crystal, symmetry, functional, result, experiment
RbIO3, R3m, hybrid DFT (HSE06), energy of formation -0.9 eV per atom, -
Ag2PdLi2Na, P4/mmm, DFT (PBEsol), net moment 0.0 μB per atom, -
PbSr2O3, P-3m1, DFT (r2SCAN), volume 17 Å³ per atom, -
Sn2CdMgO6, Amm2, "a calculation of effective masses (r2SCAN on HSE06's structure, without spin-orbit coupling)", mean hole mass 3.62 mₑ; density-of-states mass of the electrons 0.23 mₑ; electron mass in the lightest direction 0.22 mₑ; electron mass in the heaviest direction 0.24 mₑ; electrons' distance to the next band at their edge 3.49 eV; density-of-states mass of the holes 8.21 mₑ, -
Nb4B7, P-6m2, DFT (r2SCAN), volume 10 Å³ per atom, -
brannerite-type ZnV2O6, C2/m, r2SCAN+rVV10, "lowest optical vibration at Γ 78 cm⁻¹; highest vibration at Γ, with the longitudinal shift 976 cm⁻¹", -
majindeite (Mo3Mg2O8), -, DFT (r2SCAN), volume 11 Å³ per atom, "volume = 10.93 Å³/atom (293 K, diffraction)"
RbAsH2, Pc, hybrid DFT (HSE06), computed least direct gap 2.87 eV, -
RbNi3Se4, P6/mmm, DFT (r2SCAN), energy of formation -0.5 eV per atom, -
half-Heusler BiNiMg, F-43m, DFT (r2SCAN), plasma energy in r2SCAN 5.69 eV; resistivity at 300 K of a square wire 8 nm wide in r2SCAN 20.8 μΩ cm; phonon-limited resistivity at 77 K by Ziman's formula 1.67 μΩ cm; rise of the phonon-limited resistivity with temperature at 300 K in r2SCAN 0.36 % per K; Drude lifetime of the electrons at 300 K in r2SCAN 15.1 fs; ratio of the highest to the lowest resistivity by direction in r2SCAN 1, -
PdAg2Cl4, P4/mmm, hybrid DFT (HSE06), computed least direct gap 2.33 eV, -
La2SnBr2, R-3m, rev-vdW-DF2, net moment 0.0 μB per atom, -